DFT results

β-tridymite SiO2 (space group P63/mmc) (+1.5% shear strain between [11-20] and [0001]) was studied in B1WC, where its calculated electronic band gap equals 7.2 eV. When unstrained SiO2 (quartz, P3121) is measured, the band gap is 9.0 eV (approximate).

Hf2RhCu3Al2 (space group P3m1) was studied in HSE06, where its calculated electronic band gap equals 0.0 eV.

Zr4Pt2NiPd (space group Pm) (+1.6% biaxial strain in the (001) plane) was studied in rev-vdW-DF2, where its calculated electronic band gap equals 0.0 eV.

Within DD-r²SCANH, Ba4TaNbO9 (space group P3c1) is found to have a calculated electronic band gap of 6.0 eV.

Sr2LuAsO6 (space group #12) (with the lattice vectors of Sr2LuSbO6) was studied in HSE06, where its calculated electronic band gap equals 4.5 eV.

Within HSE06, NbRuN (space group #129) is found to have a calculated electronic band gap of 0.0 eV.

TaNbSi3C5 (space group P3m1) (-2% uniaxial strain along [1-100]) was studied in HSE06, where its calculated electronic band gap equals 0.0 eV.

Within HSE06, Ga2B3N5 (space group Cm) (-0.75% biaxial strain in the (010) plane) is found to have a calculated electronic band gap of 4.3 eV.

BaSrAg2O8 (space group #1) was studied in MN15, where its calculated electronic band gap equals 4.1 eV.

Zr4P3O (space group Cmmm) (+3.6% shear strain between [001] and [010]) was studied in HSE06, where its calculated electronic band gap equals 0.0 eV.

Within PBEsol+DMFT, Fe2Rh5Pd (space group #139) is found to have a calculated electronic band gap of 0.0 eV.

Within r2SCAN, Ti2AlO (space group P63/mmc) is found to have a calculated electronic band gap of 0.0 eV.

Within B3LYP, K2ZnGeSe4 (space group P4/nbm) (on the lattice of Rb2ZnGeSe4) is found to have a calculated electronic band gap of 2.7 eV.

Within HISS, Mo2Re2S7Te (space group #6) is found to have a calculated electronic band gap of 0.0 eV.

Within r²SCAN+D3(BJ)-ATM, C8H8OS2 (space group #2) (biaxial ε_∥ = +1%, (001) plane) is found to have a calculated electronic band gap of 2.2 eV.

VHf3S4Te4 (space group #156) (shear strain of +2.4% between the [11-20] and [0001] directions) was studied in PBEsol+DMFT, where its calculated electronic band gap equals 0.0 eV.

Ba5Zn6 (space group #187) was studied in LDA+SOC, where its calculated electronic band gap equals 0.0 eV.

MgPt4PdSb (space group #123) (ε_biax = +1.5% in the (001) plane, all other strains zero) was studied in HSE06, where its calculated electronic band gap equals 0.0 eV.

Within PBEsol, RTP (RbTiPO5) is found to have a calculated electronic band gap of 3.2 eV. Experiment gives RbTiPO5 (Pna21) an optical gap of 3.22 eV (along c, polarized transmission).

Tl4WO5 (space group #79) was studied in mBJ, where its calculated electronic band gap equals 2.6 eV.

Within r²SCAN+D3(BJ), HfSbTe4 (space group #10) is found to have a calculated electronic band gap of 0.0 eV.

Within GW (G0W0 from PBEsol), Ca2GeF8 (space group #12) (with the lattice vectors of Sr2GeF8) is found to have a calculated electronic band gap of 9.4 eV.

Co6Sn5Al (space group #65) (biaxial ε_∥ = +2.4%, (010) plane) was studied in HSE06, where its calculated electronic band gap equals 0.0 eV.

Within HISS+SOC, ScZr4TiPb4 (space group #83) is found to have a calculated electronic band gap of 0.0 eV.

C6H16O14 (space group #2) was studied in HSE06+D3(BJ), where its calculated electronic band gap equals 6.7 eV.

Within r²SCAN+rVV10, Hf3PtS6Se2 (space group #12) is found to have a calculated electronic band gap of 0.9 eV.

W2NiPt (space group #63) was studied in HSE06, where its calculated electronic band gap equals 0.0 eV.

Within HSE06, RbCrVCl6 (space group #163) is found to have a calculated electronic band gap of 1.7 eV.

Ne (space group Fm-3m) was studied in HISS, where its calculated electronic band gap equals 16.0 eV. Experiment gives Ne (Fm-3m) a band gap of 21.58 eV (at an unstated temperature, by optical transmission, on a film).

Within r2SCAN, Sr2Ni6Sn (space group C2/m) (+0.5% uniaxial strain along [100]) is found to have a calculated electronic band gap of 0.0 eV.

Within HSE06, MgPt2Ni (space group #123) (spin polarisation off) is found to have a calculated electronic band gap of 0.0 eV.

Within HSE06+D3(BJ), C10H10F2CdN6O2 (space group #2) is found to have a calculated electronic band gap of 4.2 eV.